Task: estimate the DFT (LDA) result for WRu2Co (P4/mmm).
Answer: E_form -0.06 eV per atom

Task: estimate the DFT-HSE06 result for osbornite (TiN) (-2% (111) biaxial strain).
Answer: calculated band gap 0.00 eV
Measurements on unstrained TiN (rock-salt (B1), Fm-3m) find a band gap of 0 eV (a metal, no gap).

Q: What does r2SCAN+D3(BJ) give for Cs5 F1 H4 (#166)?
A: The frequency of the lowest Γ-point optical mode (negative values denote imaginary frequencies) is 26.18 cm-1, the average high-frequency dielectric constant is 2.781, the static refractive index n(0) averaged over directions is 1.668 and the birefringence n∥ − n⊥ relative to the optic axis is -0.001.

Q: What does optPBE-vdW give for Ge2 Se1 Te1 (#25)?
A: The frequency of the lowest Γ-point optical mode (negative values denote imaginary frequencies) is -78.97 cm-1.

Task: estimate the HSE06+D3(BJ) result for Bi2 Ga1 In1 S2 (#8).
Answer: E_form -0.44 eV per atom

Task: estimate the DFT-PBEsol result for Pb5Se7 (C2/m).
Answer: mean atomic volume 27.9 Å^3/atom

Task: estimate the SOGGA result for Ba2 Li1 Nb1 O6 (#225) (remark: doubtful: a missing or small moment may come from starting with too little spin, or none).
Answer: average DOS within approximately ±0.2 eV of the Fermi level 1.197 states/eV per atom

Task: estimate the DFT-r2SCAN result for Ge4 Si1 Sn5 (#44).
Answer: average DOS within approximately ±0.2 eV of the Fermi level 0.047 states/eV per atom

Task: estimate the DFT-r2SCAN result for K2InBiIBr5 (P1) (remark: without LO-TO splitting).
Answer: ω_max(Γ) 145 cm-1

Task: estimate the DFT-PBEsol result for Fe1 V1 (#221) (remark: without LO-TO splitting).
Answer: ω_max(Γ) 211 cm-1

Q: What does DFT-PBEsol give for Li3SO4F (P-43m)?
A: The electron band mass is 0.70 m₀.

Q: What does DFT-r2SCAN give for beta-NaFeO2-type MgSiN2?
A: The E_form is -1.37 eV per atom.

Q: What does PET-OMat-S (machine-learned potential) give for Al1 As1 P1 Sc1 (#8)?
A: The frequency of the lowest Γ-point optical mode (negative values denote imaginary frequencies) is 46.81 cm-1.

Q: What does rVV10 give for Hf3PtS3Se5 (P3m1)?
A: The calculated band gap is 0.20 eV.

Task: estimate the TM result for Ba2 Nb1 O6 Zr1 (#225) (under 4 GPa).
Answer: mean atomic volume 14.0 Å^3/atom

Q: What does PET-OMat-S+D3(BJ) (machine-learned potential) give for beta-MoSi2 (#180) (+2.4% (10-10) biaxial strain)?
A: The mean atomic volume is 13.6 Å^3/atom.
As measured, unstrained MoSi2 (I4/mmm) has a volume of 13.42 Å³/atom (diffraction).

Task: estimate the DFT-HSE06 result for Be1 Cd3 Se1 Te3 (#160).
Answer: mass density 5.586 g/cm3, mean nearest-neighbour distance 2.517 Å, a 8.825 Å, c 10.69 Å, average Se nearest-neighbor distance 2.279 Å and average Te nearest-neighbor distance 2.489 Å

Q: What does DFT-r2SCAN give for C6 Nb1 Si5 (#156)?
A: The E_form is -0.20 eV per atom.

Task: estimate the HISS result for NiAs-type PtSn (P63/mmc) (+1.5% biaxial strain in the (0001) plane).
Answer: calculated band gap 0.00 eV
As measured, unstrained PtSn (B8_1, P63/mmc) has a band gap of 0 eV (a metal, no gap).

Q: What does DFT-PBEsol give for hexagonal delafossite YCuO2 (+0.5% (0001) biaxial strain)?
A: The frequency of the lowest Γ-point optical mode (negative values denote imaginary frequencies) is 37.38 cm-1, the average high-frequency dielectric constant is 5.054, the static refractive index n(0) averaged over directions is 2.248 and the birefringence n∥ − n⊥ relative to the optic axis is -0.135.

Q: What does r2SCAN+rVV10 give for Ca3 Cl3 S1 Se2 Tl3 (#8)?
A: The mass density is 4.972 g/cm3, the mean nearest-neighbour distance is 2.857 Å, the a is 7.126 Å, the length of lattice vector b is 12.34 Å, the c is 8.177 Å and the angle β between the conventional lattice vectors a and c is 106.9 degrees.

Task: estimate the DFT-PBEsol result for Au1 Ba1 Zn2 (#160) (fixed BaCuZn2 cell).
Answer: average DOS within approximately ±0.2 eV of the Fermi level 0.549 states/eV per atom, average band velocity magnitude at EF 5.690 10⁵ m/s, isotropically averaged Drude plasma energy 5.257 eV, Drude plasma frequency for light polarized in the basal plane 6.077 eV, bare c-axis plasma frequency ωp,c 3.006 eV and (ρλ)_avg over directions 13.49 10⁻¹⁶ Ω m²

Q: What does DFT-PBEsol give for In2ZnHfN4 (Pm) (remark: doubtful)?
A: The εs is 13.1.

Q: What does DFT-PBEsol give for Ge2Nb4GaSiSb4 (I-42m)?
A: The bulk elastic modulus is 140 GPa.